HfSn$_{3}$S$_{4}$Se$_{4}$ (space group Cm, monoclinic), freestanding sheet, 1-layer | rVV10 | cleavage energy E$_{cl}$: 0.35 J m⁻²
Mg$_{2}$La$_{3}$Ga$_{9}$ (space group C2/m, monoclinic), neutral point defect La$_{\mathrm{Ga}}$ (12-fold site), calculated in a cell of 28 atoms | r2SCAN meta-GGA | average DOS within approximately ±0.4 eV of the Fermi level: 0.419 states/eV per atom
TiCoAl$_{2}$ (space group R-3m, rhombohedral) | EAM (force field) (remark: doubtful: the cell is unstable against strain in DFT) | G$_{H}$: 36.76 GPa | Young's modulus E in the Hill approximation: 96.38 GPa | C$_{11}$: 168.0 GPa | C$_{12}$: 71.37 GPa | C$_{13}$: 46.13 GPa | C$_{33}$: 119.6 GPa
α-B (space group R-3m, rhombohedral) | CHGNet 0.3.0 (machine-learned potential) | average volume per atom: 7.3 Å^3/atom; vs experimental value: volume = 7.32 Å³/atom (diffraction)